[HSE06@PBE] Cs2PtI6 (Fm-3m), -0.75% biaxial strain in the (111) plane: theoretical smallest direct gap = 1.273 eV; vs observed: unstrained Cs2PtI6 (Fm-3m): optical gap = 1.3 eV (powder, UV-vis-NIR with integrating sphere)
[rev-vdW-DF2] monoclinic MoSe2 (P21/m): volume = 21.3 Å³/atom
[HISS] monoclinic CH7P7O4 (Pc): theoretical smallest direct gap = 2.643 eV, hole mass (harmonic mean over directions) = 1.528 m_e
[r²SCAN] hexagonal ZrCuGa (P63/mmc): density of states within about 0.2 eV of the Fermi level = 0.717 states/eV per atom
[r²SCAN-L] hexagonal ZnPbSn4N2 (P-6m2): theoretical band gap = 0.00 eV
[PET-OMat-S (machine-learned potential)] tetragonal MnCo5Ga2 (I4/mmm): volume = 11.7 Å³/atom
[PET-OMat-S (machine-learned potential)] cubic PdIn2 (Fm-3m): shear modulus (Hill average) = 19.75 GPa, Young's modulus (Hill average) = 54.23 GPa, elastic constant C11 = 92.88 GPa, elastic constant C12 = 60.13 GPa, elastic constant C44 = 22.39 GPa, Poisson's ratio (Hill average) = 0.373
[r²SCAN] delta-TiH2 (Fm-3m), uniaxially strained by +2% along [110]: volume = 7.1 Å³/atom; vs observed: unstrained TiH2 (Fm-3m): volume = 7.25 Å³/atom (diffraction)